{"formula": "Y2PdMn3Ga4", "sg": "P-4m2", "xc": "PBEsol", "volume [Å^3/atom]": 17}
{"formula": "Ba2ScS4", "sg": "I4/mmm", "xc": "TM", "volume [Å^3/atom]": 27}
{"formula": "AgZn4As3", "sg": "R-3m", "xc": "PBEsol", "volume [Å^3/atom]": 19}
{"formula": "Ba2Ca2ZnCu", "sg": "Amm2", "xc": "r2SCAN", "volume [Å^3/atom]": 38}
{"formula": "LiMgPdSn-type MnFeCoGa", "case": "biaxially strained by -0.75% in the (001) plane", "xc": "r2SCAN", "volume [Å^3/atom]": 12}
{"formula": "ScSb3Se4TeS", "sg": "Pm", "case": "at 4.5 GPa", "xc": "rev-vdW-DF2", "volume [Å^3/atom]": 25}
{"formula": "AgCu2AsSO3", "sg": "Cm", "xc": "MACE-MPA-0 (machine-learned potential)", "volume [Å^3/atom]": 15}
{"formula": "Hf4Pt4Zn3Cd", "sg": "P-1", "case": "+2.4% biaxial strain in the (010) plane", "xc": "r2SCAN", "volume [Å^3/atom]": 18}
{"formula": "TaMo", "sg": "C2/m", "xc": "HSE06", "volume [Å^3/atom]": 17}
{"formula": "Hf3Pt2NiAl3", "sg": "P-62m", "case": "uniaxially strained by +2.4% along [0001]", "xc": "PBEsol", "volume [Å^3/atom]": 17}
{"formula": "LiBaH3", "sg": "Pm-3m", "xc": "PBEsol+D3(BJ)", "volume [Å^3/atom]": 12}
{"formula": "Pt3Al", "sg": "I4/mmm", "xc": "PBEsol", "volume [Å^3/atom]": 15}
{"formula": "PdNS2F6", "sg": "Cmmm", "xc": "rev-vdW-DF2", "volume [Å^3/atom]": 15}
{"formula": "InBr", "sg": "Cmcm", "case": "biaxially strained by -4.5% in the (010) plane", "expt.": "unstrained InBr (Cmcm): volume = 32.67 Å³/atom (diffraction)", "xc": "r2SCAN", "volume [Å^3/atom]": 31}
{"formula": "InGa3Al3P7", "sg": "R3m", "xc": "PBEsol", "volume [Å^3/atom]": 21}
{"formula": "Rb3RhH6", "sg": "Fm-3m", "xc": "PET-MAD-S 1.6 (machine-learned potential)", "volume [Å^3/atom]": 16}